Simulation summary

According to non-SCC DFTB (tight binding), beta-silicon nitride (initial space group P63/m) has a volume of 10.5 Å³ per atom. In the lab, Si3N4 (P63/m) shows a volume of 10.39 Å³/atom (150 K, diffraction).
According to DFT (PBEsol), tetragonal Ba2TiZrO6 in P4/mmm has a volume of 13.7 Å³ per atom.
According to DFT (r2SCAN), Li2HgSiTe4 in I-42m has a volume of 30.6 Å³ per atom.
According to SevenNet-l3i5 (machine-learned potential), orthorhombic Hf2TiSnO8 in Immm (-0.75% [010] uniaxial strain) has a volume of 12.1 Å³ per atom.
At the GFN1-xTB (tight binding) level, rhombohedral In6AlP4As3 in R3m shows a volume of 26.2 Å³ per atom.
At the DFT (r2SCAN) level, tetragonal GeSi7 in P-4m2 shows a volume of 20.4 Å³ per atom.
According to rVV10, hexagonal MoReTe4 in P-6m2 (at p = 3 GPa) has a volume of 25.1 Å³ per atom.
According to rVV10, ScGe2SbS5 in P3m1 has a volume of 22.2 Å³ per atom.
At the PET-OMat-S (machine-learned potential) level, Sn4S5Se3 in Cm (-1.2% uniaxial strain along [010]) shows a volume of 25.4 Å³ per atom.
At the PET-MAD-S 1.6 (machine-learned potential) level, orthorhombic CdCuZnTe3 in Imm2 (+1% [010] uniaxial strain) shows a volume of 29.4 Å³ per atom.
According to MACE-MPA-0 (machine-learned potential), Ti2CSi in R-3m (at 2 GPa) has a volume of 12.9 Å³ per atom.
At the DFT (PBEsol) level, HfTiO4 in I-4m2 (+2% uniaxial strain along [001]) shows a volume of 12.7 Å³ per atom.
According to DFT (PBEsol), monoclinic Ta2MoC3 in C2/m (-1.5% [001] uniaxial strain) has a volume of 10.6 Å³ per atom.
According to DFT (PBE), monoclinic Pb3Si3P8 in Pm has a volume of 25.4 Å³ per atom.
According to DFT (PBEsol), monoclinic GaAl3N4 in Pm (Pm configuration, 38% heteroatomic pairs) has a volume of 10.7 Å³ per atom.
At the PET-MAD-S 1.6 (machine-learned potential) level, tetragonal gallium antimonide (GaSb) in I-4m2 shows a volume of 23.4 Å³ per atom.
According to DFT (PBEsol), Ta5TiC3Si3 in Cm has a volume of 13.6 Å³ per atom.
According to PET-OMAD-S (machine-learned potential), hexagonal TiSiC2 in P63mc has a volume of 11.6 Å³ per atom.
According to DFT (PBE), cubic Sr2CoWS6 in Fm-3m (at p = 8 GPa) has a volume of 19.1 Å³ per atom.
According to rigid-ion Morse (force field), tetragonal zirconium oxide (ZrO2) in P42/nmc (-1.6% [100] uniaxial strain) has a volume of 10.9 Å³ per atom. In experiments on unstrained ZrO2 (P42/nmc), the volume is 11.13 Å³/atom (diffraction).
At the DFT (r2SCAN) level, GaNi2Al in Fm-3m shows a volume of 11.8 Å³ per atom.
At the DFT (PBEsol) level, monoclinic Cu3Zn2Al5 in Cm (-2.4% [001] uniaxial strain) shows a volume of 14.4 Å³ per atom.
At the rigid-ion Morse (force field) level, cubic Ba2ZrSnO6 in Fm-3m shows a volume of 14.4 Å³ per atom.
According to DFT (PBEsol), rhombohedral Sn2C3Si3 in R3m has a volume of 16.6 Å³ per atom.